Calculated properties

Bi4Br2CaO6 (space group I4/mmm, #139) was studied in HSE06+D3(BJ), where its volume per atom equals 18 Å^3/atom. C14H12N2O4 (space group P-1, #2) (at 6 GPa) was studied in PET-OMAD-S+D3(BJ) (machine-learned potential), where its volume per atom equals 7 Å^3/atom. When C14H12N2O4 (P-1) at ambient pressure is measured, the volume is 9.58 Å³/atom (150 K, diffraction). HfMoPtS6 (space group P3m1, #156) was studied in rev-vdW-DF2, where its volume per atom equals 19 Å^3/atom. C4H12Cl2CoN20 (space group P4nc, #104) (at 8 GPa) was studied in r²SCAN, where its volume per atom equals 8 Å^3/atom. Experimentally, C4H12Cl2CoN20 (P4nc) at ambient pressure has a volume of 10.23 Å³/atom (153 K, diffraction). Within PBEsol, LaMg3Zr2 (space group P4/mmm, #123) is found to have a volume per atom of 24 Å^3/atom. Co3Ni2Pd2 (space group R3m, #160) (-2% biaxial strain in the (11-20) plane) was studied in MACE-MPA-0 (machine-learned potential), where its volume per atom equals 12 Å^3/atom. Within r²SCAN0, Mg3Hg3S4Se2 (space group P3m1) is found to have a volume per atom of 25 Å^3/atom. BrCl2Rb (space group R-3m, #166) (+2% biaxial strain in the (0001) plane) was studied in r²SCAN, where its volume per atom equals 32 Å^3/atom. CrI6Mn2 (space group C2/m, #12) (+1% biaxial strain in the (001) plane) was studied in BEEF-vdW, where its volume per atom equals 38 Å^3/atom. Within HSE06, La3Ni2S6 (space group I4/mmm, #139) (+2.4% biaxial strain in the (001) plane) is found to have a volume per atom of 23 Å^3/atom. Within PBEsol, orthorhombic perovskite cadmium metatitanate (space group Pnma, #62) is found to have a volume per atom of 11 Å^3/atom. In the lab, CdTiO3 (Pna21) shows a volume of 11.03 Å³/atom (diffraction). Within MEAM (force field), Co4Cu3 (space group I4/mmm, #139) is found to have a volume per atom of 11 Å^3/atom. cubic BaFeO3 (space group Pm-3m, #221) was studied in PBEsol, where its volume per atom equals 12 Å^3/atom. When BaFeO3 (R3m) is measured, the volume is 13.08 Å³/atom (293 K, diffraction). Within rev-vdW-DF2, osmium tetraoxide (space group I-42m, #121) (at 4 GPa) is found to have a volume per atom of 13 Å^3/atom. In experiments on OsO4 (C2) at ambient pressure, the volume is 16.43 Å³/atom (diffraction). SSc2Se2 (space group Immm, #71) was studied in r²SCAN, where its volume per atom equals 23 Å^3/atom. Within MACE-MPA-0 (machine-learned potential), monoclinic niobium(IV) telluride is found to have a volume per atom of 28 Å^3/atom. In experiments on it, the volume is 26.20 Å³/atom (diffraction). Within PBEsol, CHfTa2 (space group Cmmm, #65) (+1% uniaxial strain along [100]) is found to have a volume per atom of 16 Å^3/atom. ordered AuGaTe0.25Se1.75 (space group Pm, #6) was studied in PBEsol, where its volume per atom equals 26 Å^3/atom. Within PBEsol, Cu3V (space group Fm-3m, #225) is found to have a volume per atom of 12 Å^3/atom. BCo2Ta (space group P2_1/c, #14) was studied in HSE06, where its volume per atom equals 10 Å^3/atom. Within MACE-MPA-0 (machine-learned potential), MoNi3 (space group P63/mmc) is found to have a volume per atom of 12 Å^3/atom. In experiments on MoNi3 (Pmmn), the volume is 11.90 Å³/atom (diffraction). Within PET-OMat-S (machine-learned potential), HfSi3C4 (space group Amm2) (Imm2 order with 42% unlike pairs) is found to have a volume per atom of 12 Å^3/atom. Within r²SCAN, Al3As2In3Sb4 (space group P3m1, #156) is found to have a volume per atom of 30 Å^3/atom. Cu2GaPdSc4 (space group R-3m, #166) (-0.5% biaxial strain in the (11-20) plane) was studied in r²SCAN, where its volume per atom equals 18 Å^3/atom. MgZn3Hg2Te6 (space group C2) was studied in r²SCAN, where its volume per atom equals 32 Å^3/atom. delta-oxovanadium(V) phosphate (+2% uniaxial strain along [001]) was studied in PET-MAD-S 1.6 (machine-learned potential), where its volume per atom equals 13 Å^3/atom. In experiments on unstrained VPO5 (Pnma), the volume is 11.87 Å³/atom (diffraction). Within PET-OMat-S (machine-learned potential), Ni3PdPtZr (space group Cc, #9) is found to have a volume per atom of 14 Å^3/atom. auric chloride (space group P2_1/c, #14) (+3% biaxial strain in the (001) plane) was studied in rev-vdW-DF2, where its volume per atom equals 27 Å^3/atom. Experimentally, unstrained AuCl3 (P21/c) has a volume of 26.81 Å³/atom (diffraction). ordered TaSe0.25S2.75 (space group Pm, #6) (-2% biaxial strain in the (010) plane) was studied in r²SCAN+D3(BJ), where its volume per atom equals 18 Å^3/atom. CaGe2ScZn2 (space group P-3m1, #164) was studied in MACE-MPA-0 (machine-learned potential), where its volume per atom equals 20 Å^3/atom. Within HSE06, AuCoCuNi2 (space group P4mm, #99) (-1.6% biaxial strain in the (001) plane) (remark: doubtful: the cell isn't fully relaxed) is found to have a volume per atom of 13 Å^3/atom. Within PBEsol, CrGeV6 (space group Pm-3, #200) (at 3 GPa) is found to have a volume per atom of 13 Å^3/atom.